Task: estimate the PBEsol result for cuprokalininite (copper thiochromite) (under 1.5 GPa).
Answer: average volume per atom 16 A^3/atom
Experiment gives CuCr2S4 (Fd-3m) at ambient pressure a volume of 16.86 Å³/atom (diffraction).

Task: estimate the SevenNet-0 (machine-learned potential) result for tetragonal Th2Zn (No. 140).
Answer: average volume per atom 27 A^3/atom
Measurements on it find a volume of 27.33 Å³/atom (diffraction).

Q: What does PET-OMAD-S (machine-learned potential) give for ScTaGa2As2 (F222)?
A: The average volume per atom is 17 A^3/atom.

Task: estimate the PBE result for monoclinic ZrTa2Nb3N6 (No. 12) (under 8 GPa).
Answer: average volume per atom 11 A^3/atom

Task: estimate the r2SCAN result for trigonal CdHgSe2 (No. 156) (biaxially strained by -0.5% in the (0001) plane).
Answer: average volume per atom 29 A^3/atom

Task: estimate the SevenNet-l3i5 (machine-learned potential) result for tetragonal PbCaZr2O6 (No. 123).
Answer: average volume per atom 15 A^3/atom

Task: estimate the PBE+D3(BJ) result for monoclinic titanium trisulfide (TiS3) (No. 11).
Answer: average volume per atom 18 A^3/atom
Experimentally, it has a volume of 18.12 Å³/atom (293 K, diffraction).

Q: What does PET-OMat-S+D3(BJ) (machine-learned potential) give for monoclinic Sn4S7Se (No. 8) (uniaxially strained by -2% along [001])?
A: The average volume per atom is 23 A^3/atom.

Task: estimate the PBE result for orthorhombic Co3Ni2Si10 (No. 71).
Answer: average volume per atom 13 A^3/atom

Task: estimate the PBEsol result for hexagonal WMo2N3 (No. 187) (biaxially strained by +2% in the (11-20) plane).
Answer: average volume per atom 10 A^3/atom

Q: What does PET-OMat-S (machine-learned potential) give for monoclinic Ni3Cu3Sn2 (No. 6)?
A: The average volume per atom is 14 A^3/atom.

Task: estimate the CHGNet 0.3.0 (machine-learned potential) result for cubic barium iron tantalate (Ba2FeTaO6) (No. 225).
Answer: average volume per atom 14 A^3/atom

Task: estimate the PBEsol result for trigonal Sn2HgSeTe2 (No. 156).
Answer: average volume per atom 28 A^3/atom

Q: What does WC give for rhombohedral PdCoOS (No. 160) (biaxially strained by +2% in the (11-20) plane)?
A: The average volume per atom is 13 A^3/atom.

Task: estimate the LDA result for tetragonal silver indium selenide.
Answer: average volume per atom 27 A^3/atom
Measurements on it find a volume of 27.00 Å³/atom (diffraction).

Task: estimate the PBE+U result for cubic GeTiO4 (No. 216).
Answer: average volume per atom 23 A^3/atom

Task: estimate the MACE-MPA-0 (machine-learned potential) result for orthorhombic SrPbSn2O6 (No. 38).
Answer: average volume per atom 14 A^3/atom

Q: What does AM05 give for Cd2TiGeO6 (R3)?
A: The average volume per atom is 12 A^3/atom.

Q: What does PET-MAD-S 1.6 (machine-learned potential) give for trigonal In5AlN6 (No. 156)?
A: The average volume per atom is 15 A^3/atom.

Task: estimate the PBE+U result for hexagonal EuRu2Ge (No. 194).
Answer: average volume per atom 18 A^3/atom

Task: estimate the PBE+D3(BJ)-ATM result for monoclinic YScSi2O7 (No. 5) (uniaxially strained by +1% along [100]).
Answer: average volume per atom 12 A^3/atom

Q: What does MACE-MPA-0 (machine-learned potential) give for monoclinic Mg4ZnO5 (No. 12)?
A: The average volume per atom is 10 A^3/atom.

Q: What does revPBE give for orthorhombic Ti3NiSi8 (No. 65)?
A: The average volume per atom is 16 A^3/atom.

Task: estimate the PET-OMAD-S (machine-learned potential) result for monoclinic TaW2MoP4 (No. 8) (biaxially strained by -0.8% in the (001) plane).
Answer: average volume per atom 14 A^3/atom